Q: What does DFT (PBEsol) give for CdHgZn2S4 (#160)?
A: The B_0 is 67 GPa.

Task: estimate the PBE0 result for NaAg3Br3I (#123).
Answer: B_0 32 GPa

Task: estimate the SevenNet-0 (machine-learned potential) result for WMoRuPt (#40).
Answer: B_0 284 GPa

Q: What does PET-OMat-S (machine-learned potential) give for TiPtAg (#107)?
A: The B_0 is 140 GPa.

Q: What does PET-OMat-S (machine-learned potential) give for NbRuSi (#107)?
A: The B_0 is 204 GPa.

As measured, Ni2B (I4/mcm) has a bulk modulus of 236.8 GPa (powder, high-pressure X-ray diffraction).
Q: What does DFT (PBEsol) give for Ni2B (#194)?
A: The B_0 is 229 GPa.

Task: estimate the PET-OMAD-S (machine-learned potential) result for Hf2Ta3NbN6 (#187).
Answer: B_0 284 GPa

Q: What does PET-MAD-S 1.6 (machine-learned potential) give for HfZrTi2N4 (#25)?
A: The B_0 is 239 GPa.

Q: What does DFT (PBEsol) give for Cu2In2SSe3 (#5)?
A: The B_0 is 66 GPa.

Q: What does MACE-MPA-0 (machine-learned potential) give for In4Pd4BiSb3 (#215)?
A: The B_0 is 66 GPa.

Q: What does PET-OMat-S (machine-learned potential) give for Mn2FeB2 (#65)?
A: The B_0 is 212 GPa.

Q: What does PET-OMat-S (machine-learned potential) give for LiNbPtHg (#216)?
A: The B_0 is 141 GPa.

Q: What does PET-OMat-S (machine-learned potential) give for TaCoRh (#12)?
A: The B_0 is 235 GPa.

Task: estimate the MACE-MPA-0 (machine-learned potential) result for ZrPt6Al (#123).
Answer: B_0 235 GPa

Task: estimate the DFT (PBEsol) result for Sn2SiGe3 (#156).
Answer: B_0 59 GPa

Task: estimate the MACE-MPA-0 (machine-learned potential) result for Ni2HfGe2 (#139).
Answer: B_0 160 GPa

Q: What does r2SCAN meta-GGA give for LaMn2O6 (#162)?
A: The B_0 is 156 GPa.

Task: estimate the BEEF-vdW result for SrCa3Pt (#221).
Answer: B_0 26 GPa

Q: What does DFT (PBEsol) give for Mo3Al (#63)?
A: The B_0 is 225 GPa.

Q: What does DFT (PBEsol) give for LaScNi2Ga2 (#164)?
A: The B_0 is 95 GPa.

Task: estimate the DFT (PBEsol) result for Al5P4As (#44).
Answer: B_0 84 GPa

Task: estimate the PET-OMAD-S+D3(BJ) (machine-learned potential) result for KSbS2 (#164).
Answer: B_0 45 GPa

Task: estimate the DFT (PBEsol) result for BaSr3S4 (Cmmm).
Answer: B_0 51 GPa

Task: estimate the DFT (PBEsol) result for BaSrCuAg (F-43m).
Answer: B_0 31 GPa